Computed values

Within r2SCAN, monoclinic GeSi$_2$O$_6$ in C2 is found to have a compression modulus of 42 GPa. Within r2SCAN, beta-cristobalite silica in Fd$\bar{3}$m is found to have a compression modulus of 157 GPa. As measured, SiO2 (rutile type, P42/mnm) has a bulk modulus of 306 GPa (single crystal, Brillouin scattering). orthorhombic CaCo$_2$O$_4$ in Pmmn was studied in PBEsol, where its compression modulus equals 160 GPa. CaTa4N3 in R-3m was studied in r2SCAN, where its compression modulus equals 245 GPa. Within r2SCAN, cubic TaReOsAl in F$\bar{4}$3m is found to have a compression modulus of 276 GPa. Within r2SCAN, beta-diplatinum silicide is found to have a compression modulus of 218 GPa. trigonal Ca$_4$SnSb$_3$ in P3m1 was studied in r2SCAN, where its compression modulus equals 37 GPa. orthorhombic Ti$_5$Re$_2$B$_6$ in Cmmm was studied in r2SCAN, where its compression modulus equals 254 GPa. Within r2SCAN+rVV10, Hg5Al2Te8 in I-4m2 is found to have a compression modulus of 37 GPa. Within r2SCAN+rVV10, Ba2LaN2Br in P-3m1 is found to have a compression modulus of 65 GPa. Within r2SCAN, Zr6Hg2O in Fm-3m is found to have a compression modulus of 124 GPa. Within r2SCAN, tetragonal NaMgZnAlS$_4$ in I$\bar{4}$ is found to have a compression modulus of 57 GPa.